Fe2TiS4 [I-42m] by r²SCAN => volume 23.1 Å³ per atom
Mg2Mn3CrO8 [P-1] by r²SCAN => volume 10.6 Å³ per atom
zincblende BeTe by PBE => volume 22.7 Å³ per atom
Cs2TiCl6 [Fm-3m] by HSEsol => volume 29.9 Å³ per atom; vs experiment: volume = 29.64 Å³/atom (diffraction)
Tl2HgGeSe4 [I-42m] by r2SCAN+rVV10 => volume 27.0 Å³ per atom
TlAgF6 [P-1] by r²SCAN => volume 13.6 Å³ per atom
BiSb [R3m] by r2SCAN+D4 => volume 33.4 Å³ per atom
PrFe2P2 [I4/mmm] by r²SCAN => volume 16.5 Å³ per atom